Computed values

Bi2O2Se (bismuth oxyselenide) in I4/mmm, No. 139, +4.5% [001]/[110] shear strain
functional: r2SCAN meta-GGA
computed lowest direct bandgap: 1.788 eV

BiInSe2 in R3m
functional: HISS
computed lowest direct bandgap: 0.833 eV

AlNbO4 in P2/c, -1% biaxial strain in the (100) plane
functional: evGW0@r²SCAN
computed lowest direct bandgap: 5.404 eV

TiO2 (titanium(IV) oxide) in P3_221, No. 154
functional: HSE06 hybrid DFT
computed lowest direct bandgap: 5.153 eV
lab value: TiO2 (anatase, I41/amd): smallest direct gap 3.5 eV

BaPbSnO4 in Cmcm, No. 63
functional: SCAN0
computed lowest direct bandgap: 5.041 eV

anatase-type TaNO, biaxially strained by -0.75% in the (001) plane
functional: DFT (PBEsol)
computed lowest direct bandgap: 1.947 eV
lab value: unstrained TaNO (C2/m): smallest direct gap 2.59 eV (powder, optical)

AcScTeO6 in P312, -1% uniaxial strain along [0001]
functional: r2SCAN meta-GGA
computed lowest direct bandgap: 3.653 eV

Mg3ZnO4 in Pmmm, No. 47, 4 GPa
functional: DD-r²SCANH
computed lowest direct bandgap: 7.176 eV

HfSSe in P3m1
functional: DD-RSH-CAM
computed lowest direct bandgap: 1.896 eV

MgZrN2 in I4_1/amd, No. 141, biaxially strained by -2% in the (001) plane
functional: HSE06 hybrid DFT
computed lowest direct bandgap: 1.693 eV

Mg3Zn2STe4 in Cm, No. 8
functional: B1WC
computed lowest direct bandgap: 2.573 eV

GaAl2B2Sb5 in Imm2, No. 44
functional: HSE06 hybrid DFT
computed lowest direct bandgap: 0.639 eV